According to optB88-vdW, Al2CNZr4 (space group P-3m1) (+1.2% isotropic strain within the (0001) plane) has a density of states within about 0.2 eV of the Fermi level of 0.348 states/eV per atom.
At the DFT-PBE level, rubidium chloride (space group P63/mmc) (remark: without LO-TO splitting) shows a highest zone-center phonon of 120 cm-1. Measurements on RbCl (Fm-3m) find a highest zone-centre phonon of 118 cm⁻¹ (film, far-infrared transmission).
According to PET-OMat-S (machine-learned potential), C6Ti5V (space group C2/m) has a volume of 10.0 Å³/atom.
At the rev-vdW-DF2 level, HfMoS3Te (space group P3m1) (+2% isotropic strain within the (0001) plane) shows a volume of 22.0 Å³/atom.